Computed values

| Compound | Space group | Case | Functional | Remark | Result | measured |
|---|---|---|---|---|---|---|
| In$_4$NiLa$_2$Ge$_2$ | #139 | - | PBEsol | - | volume 23.0 Å³/atom | - |
| GaNaS$_2$ | #122 | - | MN12-SX | - | calculated smallest direct gap 3.712 eV; hole mass (harmonic mean over directions) 0.672 m_e | - |
| YMg$_2$SbO$_6$ | #146 | on the lattice of Mg2YBiO6 | rSCAN | - | mean electron effective mass 0.44 m_e | - |
| TiWSr$_2$O$_6$ | #12 | -2.4% uniaxial strain along [100], other dimensions held | SevenNet-l3i5 (machine-learned potential) | - | energy relative to the unstrained cell 5.267 meV/atom; uniaxial stress, positive in tension -5.374 GPa | - |
| KAlSeTe | Cc | - | PBEsol | - | volume 31.7 Å³/atom | - |
| ZrHf$_3$O$_8$ | #121 | -2% biaxial strain in the (001) plane | PET-OMAD-S (machine-learned potential) | - | volume 10.6 Å³/atom | - |
| NiYb$_2$BaO$_5$ | #71 | - | PET-OMat-S (machine-learned potential) | - | volume 13.5 Å³/atom | volume = 13.11 Å³/atom (diffraction) |
| C$_{10}$H$_4$N$_4$S$_4$ | #14 | at 2 GPa | HSE06+D3 | - | calculated band gap 2.32 eV | C10H4N4S4 (P21/c) at ambient pressure: optical gap = 2.61 eV (powder, diffuse reflectance) |
| CaCu3O4 | Cmmm | -1.5% uniaxial strain along [010] | r2SCAN | doubtful: the run may have ended in a false, metastable or unconverged electronic or spin state | density of states within about 0.2 eV of the Fermi level 0.378 states/eV per atom | - |
| PdZr$_3$Si$_3$ | #12 | - | PBEsol+DMFT | - | largest lasting moment of a d shell in the paramagnet 0.002 μB; largest instantaneous moment of a d shell 0.782 μB; mass enhancement of the quasiparticles 1.003 | - |
| Zn$_6$RuFe | #63 | +2.25% shear strain between [010] and [001] | r2SCAN | - | mean distance to the nearest neighbour 2.596 Å; shortest distance from Zn to its first shell of neighbours 2.565 Å; longest distance from Zn to its first shell of neighbours 2.794 Å | - |
| C$_8$H$_8$BrNO$_2$ | #4 | at 2 GPa | r2SCAN+D3(BJ)-ATM | - | volume 9.2 Å³/atom | C8H8BrNO2 (P21) at ambient pressure: volume = 10.97 Å³/atom (296 K, diffraction) |
| ZrSi$_2$ (zirconium disilicide) | #63 | -1% biaxial strain in the (010) plane | r2SCAN | - | volume 16.5 Å³/atom | unstrained ZrSi2 (Cmcm): volume = 16.71 Å³/atom (diffraction) |
| Ag$_2$LiPS$_4$ | #121 | - | PBEsol | - | static dielectric constant 9.1 | - |
| WMoO$_6$ | #99 | -2.4% uniaxial strain along [110], other dimensions held | r2SCAN | - | uniaxial stress, positive in tension -12.92 GPa | - |
| GeSiCSn | #24 | +2% uniaxial strain along [010] | HSEsol | - | calculated band gap 0.96 eV | - |
| TiFe2Al | Fm-3m | - | LDA | - | net magnetic moment 0.21 μB/atom | TiFe2Al (phase not stated): saturation moment per atom = 0.0275 μB (4.2 K) |
| Pt$_3$ReSc$_2$Si$_4$ | #115 | - | MACE-MPA-0 (machine-learned potential) | - | volume 16.5 Å³/atom | - |
| COTe | #160 | +2% uniaxial strain along [11-20] | TASK | doubtful | hole mass (harmonic mean over directions) 2.172 m_e | - |
| MoNbHf$_4$N$_6$ | #38 | - | LAK | doubtful: it includes the strain energy of another functional's geometry | formation energy -1.45 eV/atom | - |
| TeAsI | #12 | - | PET-OMat-S+D3(BJ) (machine-learned potential) | - | bulk modulus 20 GPa | - |
| Al$_4$Pt$_2$V | #166 | +1% uniaxial strain along [1-100] | r2SCAN | not the ground state | density of states within about 0.4 eV of the Fermi level 0.392 states/eV per atom; energy relative to the unstrained cell 1.133 meV/atom; uniaxial stress, positive in tension 2.356 GPa | - |
| Ni$_2$AuCuCo | #99 | +0.8% biaxial strain in the (001) plane | EAM (force field) | - | volume 12.6 Å³/atom | - |
| Hf3TiP4 | P3m1 | - | WC | - | density of states within about 0.4 eV of the Fermi level 0.320 states/eV per atom | - |